Simulation summary

formula & space group & system & functional & remark & result & expt. \\
\hline
Ti-Ta-W compound TiTaW$_6$ & P4/mmm, no. 123 & Bi replacing Ta (Bi$_\text{Ta}$), 1 in 4 & DFT-HSE06 & - & DOS within ~0.4 eV of E$_F$ 0.476 states/eV per atom & - \\
Ti-W-Ru compound Ti$_3$WRu$_4$ & R$\bar{3}$m, no. 166 & (11$\bar{2}$0) facet, 10.8 Å film & r²SCAN+SOC & - & DOS within ~0.2 eV of E$_F$ 0.567 states/eV per atom & - \\
GaS & R-3m & - & r²SCAN+D3(BJ) & - & length of lattice vector a 3.587 angstrom; unit-cell edge length c 23.25 angstrom & a = 3.605, c = 23.45 Å (3-layer polytype, powder X-ray diffraction) \\
cubic TiS$_2$ & - & Ge replacing Ti (Ge$_\text{Ti}$), 1 in 16 & DFT-r2SCAN & - & ΔE$_{sub}$ 4.23 eV & - \\
Al3InN4 & Amm2 & - & DFT (LDA) & doubtful: it includes the strain energy of another functional's geometry & formation energy referenced to the P42/mnm phases of AlN and InN 65.46 meV/atom & - \\
chalcopyrite CuAlS$_2$ & - & - & DFT-r2SCAN & - & length of lattice vector a 5.293 angstrom; unit-cell edge length c 10.47 angstrom; ρ 3.503 g/cm3; mean distance to the closest neighbouring atom 2.272 angstrom; mean bond length at the Al site for 4-fold coordination 2.261 angstrom & a = 5.31, c = 10.42 Å (experimental value quoted from Hahn et al.), density = 3.47 g/cm³ (chalcopyrite) \\
SbTeBr & P3m1, no. 156 & free-standing 2D crystal, 2 layers & N12 & doubtful & E$_{vac}$ − E$_{CBM}$ 5.59 eV & - \\
La$_5$RuTe$_4$ (lanthanum ruthenium telluride) & I4/m, no. 87 & (0 0 1) facet, 12.8 Å film & r²SCAN+SOC & doubtful: it includes the strain energy of another functional's geometry & specific surface energy 0.46 J m-2 & - \\
Mg$_2$ZrO$_4$ (magnesium zirconium oxide) & C2/m, no. 12 & (0 1 0) facet, 6.6 Å film & r²SCAN+rVV10 & - & specific surface energy 1.47 J m-2 & - \\
CaPtAuAl2 & P4/nmm & neutral Al interstitial, 30-atom cell, from the pure elements & DFT-PBEsol & doubtful: a label or description may not fit the structure that was computed & energy of formation 1.09 eV & - \\
KFeFCl$_2$ & P4/mmm, no. 123 & Ba replacing K (Ba$_\text{K}$), 1 in 6 & r²SCAN+rVV10 & doubtful & M$_{tot}$ per cell 0.000 μ_B; largest atomic spin magnetic moment 3.405 μ_B & - \\
ScVCr$_2$O$_6$ (scandium vanadium chromium oxide) & R3, no. 146 & Mg replacing Cr (Mg$_\text{Cr}$) (site 1 of 2), 1 in 8 & HISS & doubtful & calculated widest gap in the density of states around E$_F$ 1.570 eV & - \\